[MACE-MPA-0 (machine-learned potential)] VCs₂OF₅ in I4mm: cell volume per atom = 22.9 Å3/atom
[SevenNet-l3i5 (machine-learned potential)] MoTi₃C₃N in Amm2: cell volume per atom = 10.1 Å3/atom
[r2SCAN+rVV10] NiNb₅ in Cmmm, at 5 GPa: cell volume per atom = 16.2 Å3/atom [experiment: NiNb5 (Fd-3m) at ambient pressure: volume = 16.44 Å³/atom (diffraction)]
[r2SCAN-L] GaAl3N4 in Amm2, +2% uniaxial strain along [100]: cell volume per atom = 10.8 Å3/atom
[bond-order (force field)] wurtzite CdSe in P6₃mc, -1.5% biaxial strain in the (11-20) plane: cell volume per atom = 27.2 Å3/atom [experiment: unstrained CdSe (P63mc): volume = 28.05 Å³/atom (diffraction)]
[PBEsol] Tl₂PBi in I-42d: cell volume per atom = 33.1 Å3/atom
[r2SCAN] SnInMg₂Sr in I4mm: cell volume per atom = 27.9 Å3/atom
[LDA] 1T-VSe₂, -1% uniaxial strain along [0001] (remark: doubtful): cell volume per atom = 18.0 Å3/atom
[HSE06] CuBa₂O₃ in Immm: cell volume per atom = 17.0 Å3/atom
[rVV10] TaSnTiSe₆ in P3m1: cell volume per atom = 24.2 Å3/atom
[PET-MAD-S 1.6+D3(BJ) (machine-learned potential)] Sr2PtSe in P4/mmm: cell volume per atom = 29.1 Å3/atom
[r2SCAN] Mo₂Ti₃Si₂C₇ in R3m, -1.5% biaxial strain in the (0001) plane: cell volume per atom = 12.0 Å3/atom
[rVV10] CH₂N₄ in P1, at 2 GPa: cell volume per atom = 9.3 Å3/atom
[BEEF-vdW] AlV in Cm: cell volume per atom = 14.4 Å3/atom
[PBEsol] CaIr2SiSn in I4mm: cell volume per atom = 18.7 Å3/atom
[rVV10] PtSeSO8 in Cm (remark: doubtful: it relaxed to a cell whose proportions differ from the given one's by over 8%): cell volume per atom = 13.9 Å3/atom
[r2SCAN] CuF3 in P6322: cell volume per atom = 10.6 Å3/atom
[vdW-DF2] CoPSe in Pmn2₁: cell volume per atom = 16.8 Å3/atom
[r2SCAN] Be₄HgS₅ in I-4m2, -1% uniaxial strain along [110]: cell volume per atom = 16.3 Å3/atom
[HSE06] La₂BaO₂ in I4/mmm: cell volume per atom = 34.7 Å3/atom
[PET-OMAD-S (machine-learned potential)] ordered CdS₀.₇₅Se₀.₂₅ in Cm: cell volume per atom = 25.6 Å3/atom
[r2SCAN] AlCuAg₂ in P4mm: cell volume per atom = 15.1 Å3/atom
[rVV10] Ti₂HfS₃Se₃ in P3m1: cell volume per atom = 22.2 Å3/atom
[r2SCAN] γ-Mg₂GeO₄, +1.5% uniaxial strain along [001]: cell volume per atom = 10.1 Å3/atom [experiment: unstrained Mg2GeO4 (Fd-3m): volume = 10.01 Å³/atom (diffraction)]
[AM05] ordered Cs₀.₅K₀.₅C₄N₃ in Cm: cell volume per atom = 22.0 Å3/atom
[r2SCAN+rVV10] InLi₅O₄ in P2/m: cell volume per atom = 9.0 Å3/atom
[MS0] K5RbOTe2 in I4mm: cell volume per atom = 35.2 Å3/atom
[HISS] MnV₂ in I4/mmm, -1% biaxial strain in the (110) plane: cell volume per atom = 11.7 Å3/atom
[SCAN] GaNi₄Sc in F-43m: cell volume per atom = 12.4 Å3/atom
[PBEsol] ordered MgS₀.₈Se₀.₂ in C2/m: cell volume per atom = 18.0 Å3/atom
[HISS] ordered CdGe₀.₅Si₀.₅As₂ in I-4, at 3 GPa: cell volume per atom = 23.3 Å3/atom
[MACE-MPA-0 (machine-learned potential)] NiWTi₂ in Fm-3m, +1% uniaxial strain along [001]: cell volume per atom = 14.7 Å3/atom